First-principles data

monoclinic AuRbBr4 (P21/c, No. 14) / DFT (r2SCAN) / volume 34.7 Å³ per atom [measured: volume 33.87 Å³/atom (diffraction)]
MgGeSb2 (P-4m2) / r2SCAN+rVV10 / volume 31.1 Å³ per atom